At the GGA-PBE level, cubic SrPd3O4 (Pm-3n, cubic) shows a volume per atom of 13 Å^3/atom. In experiments on it, the volume is 12.36 Å³/atom (diffraction).
According to r²SCAN+rVV10, BOF (P21) has a volume per atom of 11 Å^3/atom.
At the r²SCAN+U level, tetragonal MnO (P4_2/mnm, tetragonal) shows a volume per atom of 14 Å^3/atom. Measurements on MnO (Fm-3m) find a volume of 10.98 Å³/atom (diffraction).
According to r²SCAN, tetragonal NaLa(O2)2 (I4_1/a, tetragonal) has a volume per atom of 14 Å^3/atom.
According to r²SCAN, monoclinic LiBH4S4 (Pc, monoclinic) has a volume per atom of 15 Å^3/atom.
According to r²SCAN+U, rhombohedral Na3FeF6 (R-3, rhombohedral) has a volume per atom of 13 Å^3/atom. Experiment gives Na3FeF6 (P21) a volume of 12.60 Å³/atom (diffraction).
At the GGA-PBE level, hexagonal Zr2Ti3Sn4 (P6_3/mcm, hexagonal) shows a volume per atom of 21 Å^3/atom.
At the r²SCAN level, La2InSn2 (Immm) shows a volume per atom of 31 Å^3/atom.